{"compound": "AgBi3O6", "space_group": "P2/m, No. 10", "method": "r²SCANh, of the electrons alone, at long wavelengths", "birefringence": 0.299, "refractive index": 2.581}
{"compound": "YHf2B6", "space_group": "P6/mmm, No. 191", "method": "DFT (r2SCAN)", "formation energy [eV per atom]": -0.9}
{"compound": "open-framework Si (Si24)", "space_group": "Cmcm, No. 63", "method": "DFT (r2SCAN)", "volume [Å³ per atom]": 22, "experiment": "Si (Fd-3m): volume 20.02 Å³/atom (diffraction)"}
{"compound": "MgCuAs", "space_group": "P4/nmm, No. 129", "method": "DFT (r2SCAN)", "magnetic moment [μB per atom]": 0.0}
{"compound": "ordered ScIn0.5Al0.5 (110) surface", "space_group": "P4/mmm, No. 123", "method": "DFT (r2SCAN)", "surface energy [J/m²]": 1.2}
{"compound": "Na4Cu3FeO8", "space_group": "P-1, No. 2", "method": "r²SCAN+U", "shear modulus [GPa]": 53, "Young's modulus [GPa]": 132}
{"compound": "Cu2MgSiTeSe3", "space_group": "Cm, No. 8", "method": "a fit to the RPA's screening (on r²SCAN's bands)", "inverse range of the screening [Å⁻¹]": 1.20}
{"compound": "Ba3Sn2P4", "space_group": "P21/c, No. 14", "method": "strained cells' levels (r²SCAN, without spin-orbit coupling)", "holes' deformation potential [eV]": 1.6}
{"compound": "Hf5Ga2C3", "space_group": "R-3m, No. 166", "method": "r²SCAN, intrinsic part, bands filled at 300 K", "spin Hall conductivity in r2SCAN with the spin along its own flow [ħ/e S/cm]": 225, "spin Hall conductivity in r2SCAN [ħ/e S/cm]": -481}
{"compound": "Cu2VO5", "space_group": "P21/c, No. 14", "method": "r²SCAN+U", "calculated band gap [eV]": 0.8}
{"compound": "Ni2Ge3O8", "space_group": "R-3m, No. 166", "method": "r²SCAN+U", "volume [Å³ per atom]": 11}
{"compound": "Zn2PN3", "space_group": "Cmc21", "method": "DD-RSH-CAM with spin-orbit coupling", "calculated band gap [eV]": 4.8, "experiment": "band gap 4.2 eV (powder, N K-edge X-ray emission and absorption spectroscopy)"}
{"compound": "CuMg2InSe4", "space_group": "I-42m, No. 121", "method": "r²SCAN+rVV10", "mean energy of the longitudinal polar phonons [meV]": 32}
{"compound": "Ho2RuZn3", "space_group": "R-3m, No. 166", "method": "DFT (r2SCAN)", "volume [Å³ per atom]": 18}
{"compound": "BaSr3Bi2O", "space_group": "I4mm, No. 107", "system": "temperature: 600, bands: hse06, carriers: electrons, doping: 19", "method": "phonons at Γ and the response to a field (r²SCAN+rVV10)", "static permittivity, as AMSET was given it": 17.7, "polar phonon's effective energy [meV]": 21}
{"compound": "Zn3Hf2O7 (001) surface", "space_group": "Cmc21, No. 36", "method": "DFT (r2SCAN)", "surface energy [J/m²]": 1.4}